Computed values

## NiAs-type PtSb [No. 194], biaxially strained by -2% in the (0001) plane
PET-OMAD-S (machine-learned potential) results
atomic volume: 20.2 Å3/atom
experimental value: unstrained PtSb (P63/mmc): volume 20.10 Å³/atom (diffraction)

## Bi₂OS₂ [No. 129]
PBE+D3(BJ) results
atomic volume: 21.6 Å3/atom